Simulation summary

crystal & space group & case & theory & volume [Å³/atom] & experimental value \\
\hline
orthorhombic NiGe & Pnma & -2% biaxial strain in the (010) plane & MACE-MPA-0 (machine-learned potential) & 14 & unstrained NiGe (Pnma): volume = 13.40 Å³/atom (diffraction) \\
Au3Li2Cl6 & C2/m & under an applied pressure of 1.5 GPa & PBE & 22 & - \\
BaZnSe2 & P3m1 & - & AM05 & 33 & - \\
CuPt-ordered GaInSb2 & - & - & LDA & 31 & - \\
Ni2CoRuSi8 & P2/m & under an applied pressure of 2.5 GPa & WC & 13 & - \\
Cu2Sb-type dimanganese antimonide & - & -2.4% biaxial strain parallel to (001) & PBE & 16 & unstrained Mn2Sb (P4/nmm): volume = 18.17 Å³/atom (diffraction) \\
HfIr3Rh3As4 & Amm2 & - & rev-vdW-DF2 & 16 & - \\
Ni3PtGe4 & P4/mmm & under an applied pressure of 5 GPa & PBEsol & 13 & - \\
AlY3O6 & R3 & - & SevenNet-0 (machine-learned potential) & 13 & - \\
Co6GeSi & P4/mmm & - & PBE & 11 & - \\
SnHgPb3S5 & I4mm & under an applied pressure of 4 GPa & PET-OMat-S (machine-learned potential) & 24 & - \\
TiHf2S3Se3 & Cm & -1.5% biaxial strain parallel to (001) & rev-vdW-DF2 & 22 & - \\
CoPd3Ni2 & C2/m & -1.5% uniaxial strain along [001] & SevenNet-l3i5 (machine-learned potential) & 13 & - \\
TlSe-type thallium indium ditelluride & - & +1% biaxial strain parallel to (110) & CHGNet 0.3.0 (machine-learned potential) & 36 & unstrained TlInTe2 (I4/mcm): volume = 32.38 Å³/atom (diffraction) \\
AlTaO4 (aluminum tantalate) & P-1 & P-1 site ordering, fraction of unlike pairs = 53% & MACE-MPA-0 (machine-learned potential) & 12 & AlTaO4 (C2/m): volume = 11.73 Å³/atom (diffraction) \\
Cd5ZnTe6 & R3 & - & WC & 33 & - \\
spinel In2MnO4 & - & - & PBE & 14 & - \\
B1 yttrium phosphide & - & - & PBE & 23 & volume = 22.57 Å³/atom (diffraction) \\
InB5N6 & P-62m & under an applied pressure of 2 GPa & GFN1-xTB (tight binding) & 10 & - \\
AlScN2 & C2/m & - & PBEsol & 11 & - \\
SiGe9 & Cm & - & GFN1-xTB (tight binding) & 24 & - \\
antiperovskite PbCa3O & - & - & PBEsol & 22 & volume = 22.77 Å³/atom (diffraction) \\
SnSi3O8 & P3m1 & - & MACE-MPA-0 (machine-learned potential) & 20 & - \\
ZrHfSrBaO6 & R-3m & ε_[1-100] = +2%, uniaxial & PBEsol & 14 & - \\
CuZn7O8 & Amm2 & - & PBEsol & 12 & - \\
HgSr & Pm-3m & - & PBE+D3 & 31 & volume = 30.16 Å³/atom (diffraction) \\
AlB5N3Sb3 & C2 & - & PBE+D3(BJ) & 18 & - \\
Mg2AgCd & Fm-3m & at 8 GPa & PET-OMAD-S (machine-learned potential) & 17 & - \\
Zn2SrSb2 & P-3m1 & under an applied pressure of 4 GPa & PBEsol & 25 & Zn2SrSb2 (P-3m1) at ambient pressure: volume = 27.06 Å³/atom (diffraction) \\
Sn2CGe & P-4m2 & - & MACE-MPA-0 (machine-learned potential) & 22 & - \\
ReSTe & P-3m1 & - & rev-vdW-DF2 & 21 & ReSTe (F-43m): volume = 21.11 Å³/atom (296 K, diffraction) \\
RuBi2ScO6 & R3 & - & SevenNet-l3i5 (machine-learned potential) & 13 & - \\